We ran HSE06 hybrid DFT on a (001)-oriented surface of YScIr (#62) (slab thickness = 4.3 Å) and found that its work function φ is 2.75 eV.
When a neutral O vacancy (6-fold site) in Ca6PtO8 (Fm-3m) (30-atom cell) is calculated with WC, the total magnetic moment per cell is 0.001 Bohr magnetons and the max. atomic spin moment ms is 0.000 Bohr magnetons.
When the (100) surface of CdSnZn2Te4 (C2/m) (6.8 Å film) is calculated with DFT (PBEsol), the work function φ is 4.65 eV.
Experimentally, undoped Bi2Se2Te (alloy, R-3m) has a band gap of 0.25 eV (ARPES at 10-80 K). When Mo at the Bi position in skippenite (Bi2Se2Te) (#166) (site fraction 1/14) is calculated with revM06, the computed maximum gap around the Fermi energy is 2.675 eV, the computed electronic gap between occupied and empty levels is 2.675 eV, the total magnetic moment per cell is 3 Bohr magnetons and the max. atomic spin moment ms is 2.566 Bohr magnetons.
When Au2ZnSiSe4 (Pmn21) is calculated with PET-OMat-S+D3(BJ) (machine-learned potential), the formation energy per atom is -0.23 eV per atom.
When a (110)-oriented surface of Ni8P (#139) (slab thickness = 10.3 Å) is calculated with HSE12s (remark: doubtful: the cells may be in different spin or electronic states, so their differences needn't come from the stated change), the density of states within about 0.2 eV of the Fermi energy is 0.226 states/eV per atom, the spin polarization ratio near the Fermi energy is 19.05 % and the max. atomic spin moment ms is 1.147 Bohr magnetons.
When Lu substituting for Sc in ScCu5 (F-43m) (1 in 4) is calculated with r2SCAN meta-GGA, the density of states within about 0.4 eV of the Fermi energy is 0.492 states/eV per atom.
We ran HSE06 hybrid DFT on Ca2ScPd3 (#123) and found that its computed band gap is 0.00 eV.
When YZr2Zn (#99) is calculated with DFT (PBEsol), the cell volume per atom is 22.0 Å3/atom.
We ran r2SCAN meta-GGA on a neutral C-site vacancy in hafnium indium carbide MAX phase (supercell size: 32 atoms) and found that its density of states within about 0.4 eV of the Fermi energy is 0.309 states/eV per atom.
We ran DFT (PBEsol) on Au substituting for Co in BaLa2Co (R3m) (1 in 7) and found that its density of states within about 0.4 eV of the Fermi energy is 1.148 states/eV per atom.
When MnNb2S6 (C2/m) is calculated with HSE06 hybrid DFT (remark: not the ground state), the computed band gap is 0.00 eV.
When Hf substituting for La in NaCaLaF6 (P3) (1 in 6) is calculated with DD-r²SCANH, the computed maximum gap around the Fermi energy is 10.66 eV, the computed electronic gap between occupied and empty levels is 1.693 eV, the total magnetic moment per cell is 1 Bohr magnetons and the max. atomic spin moment ms is 0.189 Bohr magnetons.
When Ga substituting for Si in Hf3Si2 (P4/mbm) (1 in 12) is calculated with r2SCAN meta-GGA, the a is 7.027 Å, the c-axis length is 3.647 Å, the avg. dopant–NN distance (9 neighbors) is 2.762 Å and the volume change per atom is 0.381 %.
When Ba5Nb4O15 (P-3m1) is calculated with DFT (PBEsol), the formation energy per atom is -3.02 eV per atom.
We ran rVV10 on HfW2Sn (#11) and found that its density of states within about 0.4 eV of the Fermi energy is 0.538 states/eV per atom.
When neutral Al on the In site in InAlI4 (#11) (supercell size: 24 atoms) is calculated with optB88-vdW, the computed maximum gap around the Fermi energy is 2.626 eV and the computed electronic gap between occupied and empty levels is 2.626 eV.
When Zn at the Ga position in Ni3Ga2Al (#164) (site fraction 1/12) is calculated with r²SCAN-L (remark: doubtful: it includes the strain energy of another functional's geometry), the substitutional energy is 0.12 eV.
When Si at the Ga position (site 6 of 7) in Ga7P6As (#160) (site fraction 1/21) is calculated with r²SCAN+rVV10, the substitutional energy is 1.79 eV.
When I at the Te position (site 1 of 2) in Sc4SbTe3 (#12) (site fraction 1/18) is calculated with r2SCAN meta-GGA, the density of states within about 0.4 eV of the Fermi energy is 0.695 states/eV per atom.
When the (110) surface of TiNi2Ga (P4/mmm) (8.5 Å film) is calculated with DFT (PBEsol), the computed band gap is 0.00 eV.
When Ge at the Al position (site 4 of 4) in InAl2P3 (#156) (site fraction 1/16) is calculated with r2SCAN meta-GGA, the a is 3.970 Å, the c-axis length is 19.57 Å, the avg. dopant–NN distance (4 neighbors) is 2.439 Å and the volume change per atom is 0.224 %.
We ran HSE06 hybrid DFT on Cu2CdSiS3Se (#8) and found that its computed lowest direct bandgap is 2.093 eV.
We ran HSE06 hybrid DFT on neutral interstitial I in InPb2I5 (#69) (vs. pure elements, 32 atoms/cell) (remark: doubtful: it includes the strain energy of another functional's geometry) and found that its defect formation energy is 1.80 eV.
We ran HSE06 hybrid DFT on the (11-20) surface of Ba2Zn2O2SeTe (P3m1) (6.3 Å film) and found that its computed lowest direct bandgap is 3.036 eV.
When a (100)-oriented surface of D022 MoNi3 (#139) (slab thickness = 5.3 Å) is calculated with HSE06 hybrid DFT (remark: doubtful: it includes the strain energy of another functional's geometry), the surface energy is 2.80 J m⁻².
We ran DFT (PBEsol) on a (10-10)-oriented surface of TbPdIn (#189) (slab thickness = 6.6 Å) and found that its surface energy is 1.36 J m⁻².
We ran EV93 on a (101)-oriented surface of Cu2ZnBr4 (#121) (slab thickness = 10.0 Å) and found that its IP is 4.95 eV.
When VCr3Al5 (#44) is calculated with DFT (PBEsol), the spin polarization ratio near the Fermi energy is -1.17 %, the highest phonon frequency at q = 0 for the cell used in the calculation is 379.6 1/cm, the max. atomic spin moment ms is 0.771 Bohr magnetons, the Poisson's ratio (Voigt–Reuss–Hill average) is 0.268, the polycrystalline P-wave velocity is 7.027 km/s and the aggregate shear-wave velocity VS is 3.954 km/s.
When RuAl5 (#140) is calculated with r2SCAN meta-GGA, the density of states within about 0.4 eV of the Fermi energy is 0.419 states/eV per atom.
When Sr4Ca3Au2 (C2/m) is calculated with PET-MAD-S 1.6 (machine-learned potential), the compression modulus is 20 GPa.
We ran DFT (PBEsol) on a (001) surface slab of Zr2ZnC (ca. 9 Å thick, in the ordered crystal's own setting) and found that its computed band gap is 0.00 eV.